Calculated properties

Zr3TiTe8 [R-3m], sheet, 1 layer / HSE06+D3(BJ) (remark: doubtful: it includes the strain energy of another functional's geometry) / formation energy per atom -0.8 eV atom⁻¹
InGaSTe [P-3m1] / rVV10 / formation energy per atom -0.4 eV atom⁻¹
Fe$_{2}$Co$_{3}$Pd [P3m1] / GGA-PBEsol / formation energy per atom 0.1 eV atom⁻¹
Ga$_{2}$PBi [I$\bar{4}$2d] / GGA-PBEsol / formation energy per atom -0.1 eV atom⁻¹
SrCaNF [R3m] / GGA-PBEsol / formation energy per atom -2.0 eV atom⁻¹
LaIrSb [P$\bar{6}$2m] / MACE-MPA-0 (machine-learned potential) / formation energy per atom -0.8 eV atom⁻¹
Y$_{3}$PdZn$_{2}$ [P4/mmm] / r²SCAN+SOC / formation energy per atom -0.6 eV atom⁻¹
K2SrZn2S4 [C2/m] / PBEsol+D3(BJ) (remark: doubtful: it includes the strain energy of another functional's geometry) / formation energy per atom -1.5 eV atom⁻¹
Pb4SnSSe4 [R3m] / GGA-PBEsol / formation energy per atom -0.5 eV atom⁻¹
ordered GaGeTe$_{0.25}$S$_{0.75}$ [Pm] / PET-OMat-S+D3(BJ) (machine-learned potential) / formation energy per atom -0.4 eV atom⁻¹
Mg4Pt5Al [P4/mmm] / PET-OMAD-S (machine-learned potential) / formation energy per atom -0.9 eV atom⁻¹
Pt2Al3 [P-3m1] / r²SCAN / formation energy per atom -1.1 eV atom⁻¹; vs experiment: formation enthalpy -475 kJ/mol (quoted from the de Boer and Pretorius compilations)
La$_{2}$Ag$_{4}$AlCdIn$_{2}$ [P4mm] / vdW-DF3-opt1 / formation energy per atom -0.3 eV atom⁻¹
LaRuNiGa$_{2}$ [P4/nmm] / r²SCAN / formation energy per atom -0.5 eV atom⁻¹
Zr$_{2}$VCo$_{3}$ [P6$_{3}$/mmc] / GGA-PBEsol / formation energy per atom -0.4 eV atom⁻¹
BaSrAgB2S6 [Cm] / r²SCAN+D3(BJ) / formation energy per atom -1.2 eV atom⁻¹
Cd$_{3}$PbSSeTe$_{2}$ [Fmmm] / r²SCAN / formation energy per atom -0.5 eV atom⁻¹
Ra$_{2}$BiSb$_{3}$O$_{12}$ [C2] / r²SCAN / formation energy per atom -2.0 eV atom⁻¹
Sr2AlInBi4 [Pmma] / HSE (remark: doubtful: it includes the strain energy of another functional's geometry) / formation energy per atom -0.4 eV atom⁻¹
Ba2SrAl2As4 [C2/m] / r²SCAN / formation energy per atom -1.2 eV atom⁻¹
ordered Sc$_{2}$Si$_{1.5}$Ge$_{0.5}$O$_{7}$ [P1] / SevenNet-0 (machine-learned potential) / formation energy per atom -3.0 eV atom⁻¹
Cu$_{3}$Ga$_{8}$Ge$_{4}$ [C2] / optPBE-vdW (remark: doubtful: it includes the strain energy of another functional's geometry) / formation energy per atom 0.1 eV atom⁻¹
PdNi$_{5}$Se$_{8}$ [F$\bar{4}$3m] / MACE-MPA-0 (machine-learned potential) / formation energy per atom -0.3 eV atom⁻¹
ordered Cd$_{0.5}$Hg$_{0.5}$Se [Cm] / SevenNet-0 (machine-learned potential) / formation energy per atom -0.4 eV atom⁻¹
BaHOBr [Pnma] / r²SCAN / formation energy per atom -2.3 eV atom⁻¹
Pd$_{6}$Zn$_{2}$B [Fm$\bar{3}$m] / r²SCAN / formation energy per atom -0.4 eV atom⁻¹
La$_{2}$Y$_{2}$PtCu$_{3}$ [Pmm2] / HSE / formation energy per atom -0.5 eV atom⁻¹
K$_{2}$AuBr$_{5}$ [C2/m] / vdW-DF-cx (remark: doubtful: it includes the strain energy of another functional's geometry) / formation energy per atom -1.3 eV atom⁻¹
CuAgGa$_{4}$As$_{2}$Te$_{4}$ [C222] / optPBE-vdW / formation energy per atom -0.3 eV atom⁻¹
NiIn3 [P42/mnm] / r²SCAN / formation energy per atom -0.1 eV atom⁻¹
Ag$_{7}$AuGa$_{2}$Sb [Cm] / HSE / formation energy per atom 0.0 eV atom⁻¹
La$_{3}$Pt$_{3}$InGa$_{2}$ [Amm2] / r²SCAN+SOC / formation energy per atom -1.1 eV atom⁻¹